Calculated properties

Compound  Symmetry  Case  Method  Remark  Result  experimental value
BaBiHgNa  F-43m  -  DFT (r2SCAN)  -  harmonic mean of the directional hole effective masses 1.317 m_0  -
Ga2LaMgNi2  P-3m1  +1.6% biaxial strain in the (0001) plane  vdW-DF-C09  -  electronic DOS in a window of about ±0.2 eV centered on the Fermi energy 0.635 states/eV per atom; E_strained − E_unstrained 5.805 meV atom⁻¹; average in-plane stress (tensile positive) 3.241 GPa  -
B3 MgS  -  -  hybrid DFT (HSE06)  doubtful: it includes the strain energy of another functional's geometry  formation enthalpy -1.55 eV atom⁻¹  MgS (Fm-3m): formation enthalpy -1.8 eV/atom (298 K)
Ti2Ni4InGa  P4/mmm  -  DFT (r2SCAN)  -  lattice constant a 4.103 Å; lattice parameter c 6.375 Å; ρ_calc 7.970 g/cc; mean NN distance 2.558 Å  -
C16H6S6  C2/c  at 2 GPa  r²SCAN+D3(BJ)  -  harmonic mean of the directional hole effective masses 1.018 m_0  -
CoRu5Sn6  C2/m  -  DFT (PBEsol)  -  formation enthalpy -0.03 eV atom⁻¹  -
Pt3Sc4Zn  P4/mmm  -1.6% biaxial strain in the (001) plane  DFT (PBEsol)  doubtful  E_strained − E_unstrained 5.706 meV atom⁻¹  -
AgLi3Lu4Se8  P-3m1  -  AM05  doubtful: it includes the strain energy of another functional's geometry  formation enthalpy -1.56 eV atom⁻¹  -
AgHfZn2  Fm-3m  -  PBEsol+SOC  -  stiffness matrix element C44 62.56 GPa; Voigt-Reuss-Hill Poisson ratio ν_VRH 0.351; speed of sound (longitudinal, polycrystalline) 4.041 km s⁻¹; polycrystalline transverse sound velocity 1.937 km s⁻¹; Debye characteristic temperature from elastic data 257.4 K  -
Hf2MoN6Nb3  Amm2  -  MACE-MPA-0 (machine-learned potential)  -  volume per atom 11.1 Å³ per atom  -
BeFeSi  I4mm  -  DFT (r2SCAN)  -  formation enthalpy -0.26 eV atom⁻¹  -
AsSc2Te  R-3m  +3% uniaxial strain along [11-20]  DFT (PBEsol)  -  theoretical VBM–CBM gap 0.00 eV  -
C8H10  P21/c  -  HSE06+D3  -  lattice constant a 5.490 Å; lattice parameter b 14.64 Å; lattice parameter c 8.731 Å; ρ_calc 1.122 g/cc; mean NN distance 1.104 Å; angle β between the conventional lattice vectors a and c 116.4 degrees  a = 5.614, b = 14.97 Å (160 K, X-ray diffraction, on the paper's own axes)
BCo  I41/amd  +0.5% biaxial strain in the (001) plane  DFT (PBEsol)  -  E_strained − E_unstrained 0.629 meV atom⁻¹; average in-plane stress (tensile positive) 2.505 GPa  -
Au5CuIn2  Pmm2  -2% biaxial strain in the (010) plane  DFT (r2SCAN)  -  theoretical VBM–CBM gap 0.00 eV  -
BaLaO6RuSr  F-43m  -  DFT (LDA)  not the ground state  largest atomic spin magnetic moment 1.236 μB  -